According to r2SCAN, a neutral O interstitial in KInS2 in R-3m (28-atom cell) has a largest displacement magnitude among host-lattice atoms of 0.237 Å.
According to PBE0@PBE, a sheet of Sb4SeS5 in Cm (1 layer) has a theoretical band-gap energy of 1.75 eV.
According to PBE, Sc9Al6CN14 in C2/m (remark: doubtful: the moment doesn't fit the electron count, so bands are partly filled on this k-mesh) has a largest on-site spin moment of 0.322 μB.
At the vdW-DF2 level, a sheet of epsilon-InSe in P-6m2 (3 layers) shows an electron affinity of 4.87 eV. Measurements on InSe (layered, R3m) find an electron affinity of 4.45 eV (few layers).
At the MACE-MPA-0 (machine-learned potential) level, the (001) surface of α-NaVO3 in C2/c (5.5 Å film) shows an E_surf of 0.42 J/m².
According to PBEsol, HfTaSi4 in F222 has a density of states within about 0.4 eV of the Fermi energy of 0.244 states/eV per atom.
According to PBEsol, a (10-10) film of CsY (thickness t ≈ 8 Å) has a work function Φ of 2.30 eV.
According to r2SCAN, FeGa in Pm-3m, No. 221 has a theoretical band-gap energy of 0.00 eV.
According to r2SCAN, the neutral V_Co defect (site 3 of 3) in Fe4RhCo3 in P4/mmm, No. 123 (32-atom supercell, referenced to the pure elements) (remark: doubtful: it includes the strain energy of another functional's geometry) has a ΔEf of 1.84 eV.
According to PBE, Co2CuAuIn3Al3 in Pm, No. 6 has a density of states within about 0.4 eV of the Fermi energy of 0.385 states/eV per atom and a mixing energy relative to Co2Au2In3Al3 and Co2Cu2In3Al3 in the Pm structure of 22.25 meV/atom.
At the PBE+D3(BJ) level, a sheet of BiPTa2O4S4 in Cm (1 layer) (remark: doubtful) shows an electron affinity of 3.98 eV.
At the PET-MAD-S 1.6 (machine-learned potential) level, Ca3Ag3SbP2 in P-62m shows a bulk modulus K of 61 GPa.
At the PET-MAD-S 1.6+D3(BJ) (machine-learned potential) level, TiSn2S6 in C2/m, No. 12 shows an atomic volume of 21.8 Å³/atom.
According to HSE06@PBE, the neutral V_Se defect (next to 3 In) in InGaSe2 in P6_3mc, No. 186 (32-atom simulation cell) has a theoretical largest energy gap near the Fermi level of 0.899 eV and a theoretical ε(lowest unoccupied) − ε(highest occupied) of 0.899 eV.
At the PET-MAD-S 1.6 (machine-learned potential) level, In2GaAlS6 in Cm shows a ΔHf of -0.86 eV atom⁻¹.
According to MACE-MPA-0 (machine-learned potential), a neutral Ti vacancy in 1T-TiSe2 in P-3m1 (27-atom cell, Ti-rich) (remark: doubtful: it includes the strain energy of another functional's geometry) has a ΔEf of 5.04 eV.